Computed values

Calculations on Cl4 Cs2 Sr1 [I4/mmm, no. 139] with r2SCAN yield a cell volume per atom of 39.5 Å^3/atom.
Calculations on Ba1 Nb1 O6 Sb1 [Cm, no. 8] with PBEsol yield a cell volume per atom of 15.8 Å^3/atom.
With r2SCAN, we obtain for As3 Cs1 Mg1 Zn3 [Pmm2, no. 25] a cell volume per atom of 24.1 Å^3/atom.
Calculations on FrYSe2 [R-3m] (-1.6% uniaxial strain along [11-20]) with r2SCAN+SOC yield a cell volume per atom of 33.1 Å^3/atom.
With TPSS, we obtain for As1 C1 Ta2 [R3m, no. 160] a cell volume per atom of 14.2 Å^3/atom.
With PET-OMAD-S (machine-learned potential), we obtain for La2 Pt1 Zn1 [Amm2, no. 38] (remark: doubtful: it relaxed to a cell whose proportions differ from the given one's by over 8%) a cell volume per atom of 25.0 Å^3/atom.
With PBEsol, we obtain for F6 Ga1 Mn1 [R3̄, no. 148] a cell volume per atom of 12.5 Å^3/atom.
With r2SCAN, we obtain for Al7 Mo1 [P2/m, no. 10] a cell volume per atom of 15.6 Å^3/atom.
Calculations on Al1 Sc1 Te3 [P2₁/m, no. 11] with PBEsol yield a cell volume per atom of 31.6 Å^3/atom.
With r2SCAN, we obtain for lead disulfide [I4/mcm, no. 140] a cell volume per atom of 23.8 Å^3/atom.
Calculations on Cl1 I5 Sn1 Zr1 [P1, no. 1] with r2SCAN yield a cell volume per atom of 40.2 Å^3/atom.
Calculations on ruthenium diselenide [C2/m, no. 12] with HSE06+D3(BJ) yield a cell volume per atom of 18.5 Å^3/atom. When RuSe2 (Pa-3) is measured, the volume is 17.41 Å³/atom (diffraction).
Calculations on Al1 Mg2 Na1 Te4 [I4̄2m, no. 121] with r2SCAN yield a cell volume per atom of 33.9 Å^3/atom.
With MS0, we obtain for Ge6SiC [P3m1] a cell volume per atom of 19.6 Å^3/atom.
With PBEsol, we obtain for P1 Sb1 Sn1 Zn1 [Cc, no. 9] a cell volume per atom of 26.2 Å^3/atom.
Calculations on La2 Ni1 Zn1 [Amm2, no. 38] (at 4.5 GPa) with HSE06 yield a cell volume per atom of 23.9 Å^3/atom.